formula & symmetry & theory & atomic volume [Å³ per atom] & measured \\
\hline
AgAlBaGe2 & I-4m2 & PET-OMAD-S (machine-learned potential) & 21.9 & - \\
NbSe8Sn2Zr & Pm & rev-vdW-DF2 & 25.7 & - \\
Al4CuTi2 & R3m & DFT-r2SCAN & 15.6 & - \\
CrN3TaTi2 & C2/m & PET-OMat-S (machine-learned potential) & 10.6 & - \\
AgMgPdSr & R3m & DFT-PBEsol & 23.8 & - \\
AsP3 & Cm & r²SCAN+D3(BJ) & 22.2 & - \\
GeS4Se4SiSn2 & P1 & r²SCAN+D3(BJ) & 22.6 & - \\
Ba2HfS2Se2 & I4/mmm & PET-OMat-S (machine-learned potential) & 29.3 & - \\
CoNi & P-3m1 & DFT-PBEsol & 10.4 & - \\
HfS3Se3TiZr & R3 & r²SCAN+D3(BJ) & 22.7 & - \\
Ag2ScY3 & P4/mmm & PET-OMat-S (machine-learned potential) & 25.6 & - \\
Mg6Ir4ZnCdSi4 & Cm & DFT-r2SCAN & 16.4 & - \\
Re2SSe3 & P-1 & r²SCAN+D3(BJ) & 20.2 & - \\
Ti3Pt5 & P4/mmm & DFT-PBEsol & 15.3 & Ti3Pt5 (Ibam): volume 15.21 Å³/atom (diffraction) \\
CaPt2ScTi & I-4m2 & r²SCAN+SOC & 21.1 & - \\
AlO6RuSr & P312 & DFT-r2SCAN & 13.0 & - \\
Hf4ZrSe8Te2 & Cm & rVV10 & 27.0 & - \\
Ca3HfN6Sn2 & C2/m & DFT-PBEsol & 13.0 & - \\
Cs2Rb2HgBi2 & R-3m & r²SCAN+D3(BJ)-ATM & 53.9 & - \\
Nb3P4Ta & Cm & DFT-r2SCAN & 15.4 & - \\
Al3CuGe2InMg2 & Amm2 & DFT-PBEsol & 17.9 & - \\
Au3Cu & Pm-3m & DFT-r2SCAN & 16.1 & volume 17.07 Å³/atom (diffraction) \\
Rb4ThSe4 & P-1 & DFT-r2SCAN & 40.6 & - \\
AlIn3Se4 & Cm & r²SCAN+D3(BJ) & 28.3 & - \\
NaO3Ta & R3c & DFT (LDA) & 11.5 & NaO3Ta (Pnma): volume 12.54 Å³/atom (diffraction) \\
Si4TaW & P4/mmm & SOGGA & 13.7 & - \\
Ni3W & P63/mmc & EAM (force field) & 11.7 & - \\
BaLaAs & Fmmm & PET-OMat-S (machine-learned potential) & 34.1 & - \\
TaVCo & P4/nbm & DFT-r2SCAN & 13.9 & - \\
Ir4La4Pd3Zn & P2/m & DFT-r2SCAN & 19.3 & - \\
NiTi & Immm & MACE-MPA-0 (machine-learned potential) & 13.9 & NiTi (P21/m): volume 13.64 Å³/atom (diffraction) \\
Cu3Ti & Pmmn & r²SCAN+D3(BJ) & 12.3 & - \\